Calculated properties

Nb₃₁YN₃₂ [Pm3̄m] by r2SCAN => formation energy from the elements -1.13 eV/atom
chalcopyrite CdGeP₂ [I4̄2d] by r2SCAN => formation energy from the elements -0.17 eV/atom [measured: formation enthalpy = -97.2 kJ/mol, or -0.252 eV/atom]
AgPd₇As₂ [I4/mmm] by r2SCAN => formation energy from the elements -0.28 eV/atom
B2 InNi by r2SCAN => formation energy from the elements -0.12 eV/atom [measured: InNi (P6/mmm): formation enthalpy = -47.3 kJ/mol (at 298 K)]
Mg₂K₃F₇ [I4/mmm] by r2SCAN+rVV10 => formation energy from the elements -3.52 eV/atom
Ba₃IrC₃N₃ [P6₃/m] by HSE06 => formation energy from the elements -0.68 eV/atom
SnSr₆O₈ [Fm3̄m] by r2SCAN => formation energy from the elements -2.79 eV/atom
AlCd₂BiO₆ [R3] by r2SCAN+rVV10 => formation energy from the elements -1.72 eV/atom
hexagonal Y2O2S [P-3m1] by optB86b-vdW => formation energy from the elements -3.40 eV/atom
AlCo₂Lu₂ [Immm] by r2SCAN => formation energy from the elements -0.34 eV/atom
GaTe [R3m] by HSE06+D3 => formation energy from the elements -0.40 eV/atom [measured: GaTe (C2/m): formation enthalpy = -78 kJ/mol (298 K, calorimetry)]
Sn₅Se₆ [R3̄m] by r2SCAN+rVV10 => formation energy from the elements -0.43 eV/atom
TaTiN [P3m1] by r2SCAN => formation energy from the elements -1.27 eV/atom
NbTlB₂O₆ [Pna2₁] by r2SCAN => formation energy from the elements -2.48 eV/atom
Hf16Ti16C32O [Cm], no spin by r2SCAN => formation energy from the elements -1.00 eV/atom
Sr₅O₄ [I4/m] by r2SCAN => formation energy from the elements -2.56 eV/atom
CeMoO4 [C2/c] by r2SCAN+U => formation energy from the elements -2.88 eV/atom
GaSc₁₆Ge₇Se₃₂ [P4̄3m] by HSEsol => formation energy from the elements -1.40 eV/atom
SnZnCu₂Se₃S [P1] by r2SCAN => formation energy from the elements -0.50 eV/atom
La₃CSb [P6₃/mmc] by r2SCAN => formation energy from the elements -0.77 eV/atom
Zr₄Sr₄O₁₁ [Pm] by r2SCAN => formation energy from the elements -3.41 eV/atom
Cu₂Bi₂YO₄Se₂ [I4/mmm] by r2SCAN+rVV10 => formation energy from the elements -1.58 eV/atom
GaBO3 [P3121] by HSE06 => formation energy from the elements -2.21 eV/atom
NiZr₂Hf₈Sb₅ [I422] by r2SCAN => formation energy from the elements -0.58 eV/atom
LaCu2 [P6/mmm] by r2SCAN => formation energy from the elements -0.20 eV/atom
Sn₈PdFe₇Cu₁₆Se₃₂ [I4̄2m] by r2SCAN => formation energy from the elements -0.34 eV/atom
MoO₈N₂ [P2₁/c] by r2SCAN+rVV10 => formation energy from the elements -0.90 eV/atom
Na2Ti2Sb2O [I4/mmm] by r2SCAN+rVV10 => formation energy from the elements -1.26 eV/atom
Ga₉Pd₂Lu₃ [Immm] by PBEsol => formation energy from the elements -0.64 eV/atom
Y₂Si₃ [P1̄] by PBEsol => formation energy from the elements -0.76 eV/atom
GdLiTe₂ [R3̄m] by r2SCAN => formation energy from the elements -1.51 eV/atom
Ca3Pd6Bi5 [Immm] by r2SCAN => formation energy from the elements -0.60 eV/atom